Calculated properties

CrRh2O4 [Fd-3m] / MACE-MPA-0 (machine-learned potential) (remark: without LO-TO splitting) / highest Γ-point phonon frequency: 485 cm-1
BaYbPI [R3m] / MACE-MPA-0+D3(BJ) (machine-learned potential) (remark: without LO-TO splitting) / highest Γ-point phonon frequency: 232 cm-1
ordered Mg0.5Zn0.5O [P-4m2], +3.6% shear deformation between [110] and [001] / GGA-PBEsol (remark: without LO-TO splitting) / highest Γ-point phonon frequency: 603 cm-1
RuNiAl2 [P4/mmm], +3% biaxial strain in the (001) plane, other dimensions held / GGA-PBEsol (remark: without LO-TO splitting) / highest Γ-point phonon frequency: 377 cm-1
Ca3AsSb [Pm-3m] / PET-OMat-S (machine-learned potential) (remark: without LO-TO splitting) / highest Γ-point phonon frequency: 303 cm-1
Cd3Be3S4Se2 [P3m1] / PET-OMAD-S (machine-learned potential) (remark: without LO-TO splitting) / highest Γ-point phonon frequency: 614 cm-1
AuInSSe [R3m] / PET-OMat-S (machine-learned potential) (remark: without LO-TO splitting) / highest Γ-point phonon frequency: 202 cm-1
NaCl, uniaxial strain ε = -1% along [001] / GGA-PBEsol (remark: without LO-TO splitting) / highest Γ-point phonon frequency: 186 cm-1; vs experiment: NaCl (Fm-3m): highest zone-centre phonon = 164 cm⁻¹ (film, far-infrared transmission)
AuScPb2 [Fm-3m] / GGA-PBE (remark: without LO-TO splitting) / highest Γ-point phonon frequency: 123 cm-1
Sr2YRuO6 [R-3] / MACE-MPA-0 (machine-learned potential) (remark: without LO-TO splitting) / highest Γ-point phonon frequency: 729 cm-1
LiNa2CuS2 [P-6m2] / PET-OMat-S (machine-learned potential) (remark: without LO-TO splitting) / highest Γ-point phonon frequency: 491 cm-1
Al4P3Sb [Amm2] / GFN1-xTB (tight binding) (remark: without LO-TO splitting) / highest Γ-point phonon frequency: 416 cm-1